Computed values

crystal; space group; case; experiment; method; result
InO₂H; Pmn2₁; -; -; optB86b-vdW; magnetic moment 0.00 μB per atom
Mn2Mo2O9; R-3; -; -; r2SCAN+U; V/N 20.5 Å³ per atom
FeCoRb₂O₄; C2; -; -; r2SCAN+U; heat of formation -1.59 eV/atom
MnNiRb₂Cl₆; P4/mmm; -; -; r2SCAN+U+rVV10 fit to orders; "magnon band width W_mag (fit to spin configurations) 117 meV; Curie-Weiss temperature from energy mapping -263 K; magnon velocity from energy mapping 14.7 km s⁻¹"
CrMnGeO₆; P4₂nm; double counting: following, kelvin: 600; -; PBEsol+DMFT at 600 K; share of the density of states projected onto magnetic ions at the poorer edge of that gap 68 %
MnRbO₂; I4̄2d; -; -; r2SCAN+rVV10; magnetic moment 0.00 μB per atom
RuAlBa₂O₆; P3̄m1; -; -; r2SCAN; V/N 13.1 Å³ per atom
Ni₃W₃SiP₂; P6̄2m; -; -; r2SCAN; magnetic moment 0.00 μB per atom
NiSrGe; Pnma; -; -; r2SCAN; K_0 52 GPa
zinc-blende BP; -; -; BP (F-43m): smallest direct gap = 4.25 eV (film, photo- and electroreflectance); HSE06; calculated minimum vertical gap between the valence and conduction bands 4.34 eV
ordered As₂Te₀.₅Se₂.₅; P1; -; As2Te0.5Se2.5 (alloy, amorphous): optical gap = 1.13 eV (298 K, photon energy where absorption coefficient is about 8 cm-1, optical transmission); HSE06; "calculated minimum vertical gap between the valence and conduction bands 1.57 eV; calculated band gap including spin-orbit coupling 1.23 eV"
UN; R3̄m; -; "UN (Fm-3m): cohesive energy = 1286 kJ/mol (heats of formation); UN (cubic, Fm-3m): density = 14.32 g/cm³"; r2SCAN; "calculated density 14.14 g/cc; crystal binding energy relative to isolated atoms 6.64 eV/atom; Fermi-level density of states 0.604 per eV per atom"
Eu₄H₃Cl₅; P4̄2m; -; -; r2SCAN+U, with Eu²⁺ and U = 5 eV; band gap calculated using r²SCAN+U with explicit 4f electrons 2.75 eV
Ba3MnSe4; I-43m; -; -; r2SCAN; heat of formation -1.89 eV/atom
Ga2(HPO3)3; Pm; -; -; PBE; calculated E_g 4.53 eV
HgCuTeI; Pmc2₁; -; -; r2SCAN+rVV10; V/N 30.6 Å³ per atom